{"compound": "Ta3TiC4", "space_group": "I4/mmm", "method": "DFT (PBEsol)", "basal-plane ρ_e-ph at 300 K [uOhm cm]": 13.80, "phonon-limited resistivity along the c axis at 300 K [uOhm cm]": 16.59, "electron-phonon coupling strength λ": 0.579, "electronic MFP λ_e (T = 300 K) [nm]": 5.808}
{"compound": "D022 NbPd3", "space_group": "I4/mmm", "method": "DFT (PBEsol)", "basal-plane ρ_e-ph at 300 K [uOhm cm]": 10.94, "phonon-limited resistivity along the c axis at 300 K [uOhm cm]": 18.37, "electron-phonon coupling strength λ": 0.233, "electronic MFP λ_e (T = 300 K) [nm]": 12.11}
{"compound": "ε-HfH2", "space_group": "I4/mmm", "system": "+1.6% biaxial strain in the (001) plane", "method": "DFT (PBEsol)", "basal-plane ρ_e-ph at 300 K [uOhm cm]": 10.28, "phonon-limited resistivity along the c axis at 300 K [uOhm cm]": 10.39, "electron-phonon coupling strength λ": 0.180, "electronic MFP λ_e (T = 300 K) [nm]": 20.13}
{"compound": "D022 TaAl3", "method": "r2SCAN meta-GGA", "remark": "doubtful", "basal-plane ρ_e-ph at 300 K [uOhm cm]": 22.66, "phonon-limited resistivity along the c axis at 300 K [uOhm cm]": 23.74, "electron-phonon coupling strength λ": 0.107, "electronic MFP λ_e (T = 300 K) [nm]": 34.15, "expt.": "resistivity 141.9 μΩ cm"}
{"compound": "delta′-NbN", "system": "at 4 GPa", "method": "r2SCAN meta-GGA", "basal-plane ρ_e-ph at 300 K [uOhm cm]": 18.51, "phonon-limited resistivity along the c axis at 300 K [uOhm cm]": 14.84, "electron-phonon coupling strength λ": 0.181, "electronic MFP λ_e (T = 300 K) [nm]": 16.09, "expt.": "NbN (Fm-3m) at ambient pressure: electron–phonon coupling constant 0.906 (by McMillan's formula); NbN (cubic, Fm-3m) at ambient pressure: resistivity 58 μΩ cm; NbN (fcc, Fm-3m) at ambient pressure: resistivity 78 μΩ cm"}
{"compound": "body-centered cubic V", "system": "+1.5% strain along [001], no Poisson relaxation", "method": "DFT (PBEsol)", "basal-plane ρ_e-ph at 300 K [uOhm cm]": 25.10, "phonon-limited resistivity along the c axis at 300 K [uOhm cm]": 25.47, "electronic MFP λ_e (T = 300 K) [nm]": 1.551, "expt.": "unstrained V (Im-3m): resistivity 19.7 μΩ cm (polycrystal, 293 K, handbook value), resistivity 20 μΩ cm (293 K)"}
{"compound": "Rb", "space_group": "Im-3m", "system": "+2.4% biaxial strain in the (111) plane", "method": "r2SCAN meta-GGA", "basal-plane ρ_e-ph at 300 K [uOhm cm]": 6.442, "phonon-limited resistivity along the c axis at 300 K [uOhm cm]": 5.847, "electron-phonon coupling strength λ": 0.115, "electronic MFP λ_e (T = 300 K) [nm]": 43.68, "expt.": "unstrained Rb (bcc, Im-3m): resistivity 12.5 μΩ cm (293 K)"}
{"compound": "EuGe2-type CaSi2", "space_group": "P-3m1", "method": "r2SCAN meta-GGA", "basal-plane ρ_e-ph at 300 K [uOhm cm]": 20.75, "phonon-limited resistivity along the c axis at 300 K [uOhm cm]": 33.19, "electron-phonon coupling strength λ": 0.198, "electronic MFP λ_e (T = 300 K) [nm]": 19.43, "expt.": "CaSi2 (3-layer polytype, R-3m): resistivity 33.2 μΩ cm (polycrystal, 273 K); CaSi2 (6-layer polytype, R-3m): resistivity 56 μΩ cm (single crystal, 295 K)"}
{"compound": "AlTi", "space_group": "P63/mmc", "method": "r2SCAN meta-GGA", "basal-plane ρ_e-ph at 300 K [uOhm cm]": 28.85, "phonon-limited resistivity along the c axis at 300 K [uOhm cm]": 60.04, "electron-phonon coupling strength λ": 0.792, "electronic MFP λ_e (T = 300 K) [nm]": 3.237, "expt.": "AlTi (P4/mmm): resistivity 31 μΩ cm (295 K)"}
{"compound": "HfVWC2", "space_group": "R3m", "method": "DFT (PBEsol)", "basal-plane ρ_e-ph at 300 K [uOhm cm]": 20.57, "phonon-limited resistivity along the c axis at 300 K [uOhm cm]": 19.73, "electron-phonon coupling strength λ": 0.341, "electronic MFP λ_e (T = 300 K) [nm]": 8.089}
{"compound": "CuAl2-type Ta2Ni", "system": "using the Ta2Si cell parameters", "method": "DFT (PBEsol)", "basal-plane ρ_e-ph at 300 K [uOhm cm]": 71.35, "phonon-limited resistivity along the c axis at 300 K [uOhm cm]": 55.08, "electron-phonon coupling strength λ": 0.729, "electronic MFP λ_e (T = 300 K) [nm]": 1.958}
{"compound": "Ti2CS MAX phase", "system": "at 5 GPa", "method": "DFT (PBEsol)", "basal-plane ρ_e-ph at 300 K [uOhm cm]": 12.72, "phonon-limited resistivity along the c axis at 300 K [uOhm cm]": 15.04, "electron-phonon coupling strength λ": 0.112, "electronic MFP λ_e (T = 300 K) [nm]": 22.12, "expt.": "Ti2CS (211 MAX phase, P63/mmc) at ambient pressure: resistivity 52 μΩ cm (300 K)"}
{"compound": "MoPd3", "space_group": "I4/mmm", "system": "using the NbPd3 cell parameters", "method": "DFT (PBEsol)", "basal-plane ρ_e-ph at 300 K [uOhm cm]": 13.67, "phonon-limited resistivity along the c axis at 300 K [uOhm cm]": 43.81, "electron-phonon coupling strength λ": 0.341, "electronic MFP λ_e (T = 300 K) [nm]": 6.357}
{"compound": "ZrNbC2", "space_group": "P4/mmm", "system": "superlattice with 1/1 periodicity", "method": "r2SCAN meta-GGA", "basal-plane ρ_e-ph at 300 K [uOhm cm]": 31.39, "phonon-limited resistivity along the c axis at 300 K [uOhm cm]": 20.10, "electron-phonon coupling strength λ": 0.807, "electronic MFP λ_e (T = 300 K) [nm]": 4.503, "expt.": "Zr0.5Nb0.5C (alloy, Fm-3m): resistivity 68 μΩ cm (before irradiation)"}
{"compound": "hexagonal WC", "method": "r2SCAN meta-GGA", "basal-plane ρ_e-ph at 300 K [uOhm cm]": 12.91, "phonon-limited resistivity along the c axis at 300 K [uOhm cm]": 12.66, "electron-phonon coupling strength λ": 0.159, "electronic MFP λ_e (T = 300 K) [nm]": 25.11, "expt.": "resistivity 19.2 μΩ cm (printed as conductivity), resistivity 19.2 μΩ cm (WC type)"}
{"compound": "rutile IrO2", "system": "at 1.5 GPa", "method": "DFT (PBEsol)", "basal-plane ρ_e-ph at 300 K [uOhm cm]": 6.834, "phonon-limited resistivity along the c axis at 300 K [uOhm cm]": 11.14, "electron-phonon coupling strength λ": 0.156, "electronic MFP λ_e (T = 300 K) [nm]": 16.51, "expt.": "IrO2 (rutile, P42/mnm) at ambient pressure: resistivity 28 μΩ cm (single crystal, in the basal plane, 300 K, resistivity), resistivity 49 μΩ cm (single crystal, along c, 300 K, resistivity)"}
{"compound": "Ti2CN", "space_group": "R3m", "system": "using the Hf2CN cell parameters", "method": "DFT (PBEsol)", "basal-plane ρ_e-ph at 300 K [uOhm cm]": 29.32, "phonon-limited resistivity along the c axis at 300 K [uOhm cm]": 28.06, "electron-phonon coupling strength λ": 0.375, "electronic MFP λ_e (T = 300 K) [nm]": 5.151}
{"compound": "LaNi2P2", "space_group": "I4/mmm", "method": "DFT (PBEsol)", "basal-plane ρ_e-ph at 300 K [uOhm cm]": 28.07, "phonon-limited resistivity along the c axis at 300 K [uOhm cm]": 17.07, "electron-phonon coupling strength λ": 0.335, "electronic MFP λ_e (T = 300 K) [nm]": 7.871, "expt.": "resistivity 152 μΩ cm (polycrystal, 300 K, four-probe ac)"}
{"compound": "TaZrC2", "space_group": "P-4m2", "method": "DFT (PBEsol)", "basal-plane ρ_e-ph at 300 K [uOhm cm]": 17.10, "phonon-limited resistivity along the c axis at 300 K [uOhm cm]": 18.40, "electron-phonon coupling strength λ": 0.377, "electronic MFP λ_e (T = 300 K) [nm]": 8.593}
{"compound": "L10 NiCu", "space_group": "P4/mmm", "method": "DFT (PBEsol)", "basal-plane ρ_e-ph at 300 K [uOhm cm]": 3.966, "phonon-limited resistivity along the c axis at 300 K [uOhm cm]": 4.267, "electron-phonon coupling strength λ": 0.124, "electronic MFP λ_e (T = 300 K) [nm]": 18.99}
{"compound": "bcc Mo", "system": "+3% strain along [111], no Poisson relaxation", "method": "DFT (PBEsol)", "basal-plane ρ_e-ph at 300 K [uOhm cm]": 6.017, "phonon-limited resistivity along the c axis at 300 K [uOhm cm]": 6.014, "electron-phonon coupling strength λ": 0.452, "electronic MFP λ_e (T = 300 K) [nm]": 11.73, "expt.": "unstrained Mo (Im-3m): resistivity 5.17 μΩ cm (273 K), electron–phonon coupling constant 0.41 (by McMillan's formula, inverted McMillan formula from Tc and the Debye temperature); unstrained Mo (bcc, Im-3m): resistivity 5.2 μΩ cm (273 K)"}
{"compound": "Pt2Al3", "space_group": "P-3m1", "system": "at 10 GPa", "method": "DFT (PBEsol)", "basal-plane ρ_e-ph at 300 K [uOhm cm]": 4.586, "phonon-limited resistivity along the c axis at 300 K [uOhm cm]": 7.980, "electron-phonon coupling strength λ": 0.154, "electronic MFP λ_e (T = 300 K) [nm]": 33.24}
{"compound": "hcp Zr", "method": "DFT (PBEsol)", "basal-plane ρ_e-ph at 300 K [uOhm cm]": 54.01, "phonon-limited resistivity along the c axis at 300 K [uOhm cm]": 44.99, "electron-phonon coupling strength λ": 0.748, "electronic MFP λ_e (T = 300 K) [nm]": 3.097, "expt.": "resistivity 42.9 μΩ cm (298 K), resistivity 40 μΩ cm (hcp, 293 K), electron–phonon coupling constant 0.41 (hcp)"}
{"compound": "Zr2HfN3", "space_group": "P-3m1", "system": "using the Zr2TiN3 cell parameters", "method": "DFT (PBEsol)", "basal-plane ρ_e-ph at 300 K [uOhm cm]": 9.199, "phonon-limited resistivity along the c axis at 300 K [uOhm cm]": 9.638, "electron-phonon coupling strength λ": 0.601, "electronic MFP λ_e (T = 300 K) [nm]": 7.609}